Ba2ZrTiO6 in Amm2, [100] axis strained uniaxially by +1% by PBE -> calculated bandgap 2.73 eV [measured: unstrained Ba2ZrTiO6 (alloy, Pm-3m): band gap = 3.3 eV (diffuse reflectance)]
Hf2TiVO8 in Cm, -1% isotropic strain within the (100) plane by r2SCAN -> maximum atom-resolved spin moment 0.745 μ_B, strain energy per atom 2.237 meV atom⁻¹, average in-plane stress (tensile positive) -2.751 GPa
SnSb2Te4 in R-3m by LDA -> cell volume per atom 31.2 Å³ per atom [measured: volume = 31.94 Å³/atom (diffraction)]
In3GaTe4 in I422, -1.5% isotropic strain within the (110) plane by PET-MAD-S 1.6 (machine-learned potential) -> cell volume per atom 31.5 Å³ per atom
orthorhombic perovskite sodium magnesium fluoride by r2SCAN -> isotropic shear modulus μ (Hill approximation) 46.87 GPa, E_VRH 117.1 GPa, Poisson's ratio (Hill) 0.249, vL (polycrystal) 6.713 km s⁻¹, polycrystalline transverse sound velocity 3.878 km s⁻¹ [measured: shear modulus = 46.7 GPa (perovskite, 298 K, Voigt-Reuss-Hill average)]
Ag2PdSn in Pm, -1.5% biaxial strain in the (100) plane, other dimensions held by LAK -> density of states within about 0.2 eV of the Fermi energy 0.328 states/eV per atom
MgCdZnO3 in Cm by LDA -> average electron effective mass 0.15 mₑ
Ir2B3C in Pmn21 by r2SCAN+rVV10 -> density of states within about 0.4 eV of the Fermi energy 0.322 states/eV per atom
WTaAg2 in Imm2, at a pressure of 3 GPa by SevenNet-l3i5 (machine-learned potential) -> cell volume per atom 17.2 Å³ per atom
NbCrSi in P-62m by WC -> E_form -0.52 eV per atom
InCuO in Cmme by PBE -> E_form -0.48 eV per atom
Ba2BiTaO6 in R-3, -1% isotropic strain within the (0001) plane by PBEsol -> average electron effective mass 0.48 mₑ
OsSeTe in Pmn21 by PBE -> density ρ 10.33 g/cm^3, average nearest-neighbor distance 2.557 Å, a 3.980 Å, b-axis lattice constant 5.124 Å, unit cell dimension c 6.254 Å, mean distance between the osmium site and the 6 closest atoms 2.582 Å
InGa5P6 in Cm by GFN1-xTB (tight binding) -> cell volume per atom 22.9 Å³ per atom
molybdenum ditelluride, ultrathin sheet, +1% in-plane biaxial strain by rev-vdW-DF2 (remark: without LO-TO splitting) -> maximum zone-center phonon frequency (no LO-TO splitting) 286 cm^-1
Y2Sc2InN5 in I4/mmm by PBEsol (remark: doubtful: it includes the strain energy of another functional's geometry) -> E_form -1.50 eV per atom
In2Ga2AlP5 in R3m, at 1.5 GPa by SCAN -> cell volume per atom 21.9 Å³ per atom
rock-salt LuTe in Fm-3m by r2SCAN+SOC -> density of states within about 0.2 eV of the Fermi energy 0.488 states/eV per atom, ⟨vF⟩ 8.773 10⁵ m/s
ZrAgSi2 in P4/nmm, +1.8% shear strain between [110] and [001] by PBEsol -> average nearest-neighbor distance 2.671 Å, shortest bond length from Zr to its first coordination sphere 2.742 Å, distance from Zr to its farthest first-shell neighbor 2.819 Å
W3MoO12 in P4mm by PBEsol -> a 5.320 Å, unit cell dimension c 7.877 Å, density ρ 6.251 g/cm^3, average nearest-neighbor distance 1.826 Å, shortest bond length from W to its first coordination sphere 1.753 Å, distance from W to its farthest first-shell neighbor 1.904 Å
Th2Sn3Bi3 in R-3m, [0001] axis strained by +3%, remaining dimensions unchanged by r2SCAN -> average nearest-neighbor distance 3.435 Å, shortest bond length from Bi to its first coordination sphere 3.435 Å, distance from Bi to its farthest first-shell neighbor 3.500 Å
Mg2CdZnO4 in P4mm by WC -> average electron effective mass 0.23 mₑ
Na2Te in Fm-3m, +0.8% uniaxial strain along [111] by PW91 -> strain energy per atom 0.131 meV atom⁻¹, axial stress under uniaxial loading (tensile positive) 0.238 GPa
KNbO3 in Amm2 by PBEsol (remark: without LO-TO splitting) -> maximum zone-center phonon frequency (no LO-TO splitting) 574 cm^-1 [measured: highest zone-centre phonon = 600 cm⁻¹ (orthorhombic perovskite, ceramic, 300 K, Raman)]
Pt2Pd4GeSi2 in Amm2, [001] axis strained by +1.6%, remaining dimensions unchanged by r2SCAN -> density of states within about 0.2 eV of the Fermi energy 0.201 states/eV per atom
MoTaS3Se in P3m1 by PBE+D3(BJ) -> calculated bandgap 0.00 eV
Hf3Si3N8 in R3 by SevenNet-l3i5 (machine-learned potential) -> E_form -1.20 eV per atom
SnHfO2S in P4/mmm, at a pressure of 2 GPa by PBEsol -> average electron effective mass 0.11 mₑ
Nb5P6 in P63/mcm by PET-OMat-S (machine-learned potential) -> incompressibility 116 GPa
NbSnS2Se2 in P3m1 by PBE -> density of states within about 0.2 eV of the Fermi energy 0.544 states/eV per atom
HZO in P21/c by PBE -> total energy with respect to the Pc structure 36.06 meV atom⁻¹
SrBiSbO6 in P312, at a pressure of 5 GPa by PBEsol -> lowest optical phonon frequency at Γ (imaginary shown as negative) 98.00 cm^-1, ε∞ (isotropic average) 4.034, static refractive index n(0) averaged over directions 2.008, extraordinary minus ordinary refractive index -0.259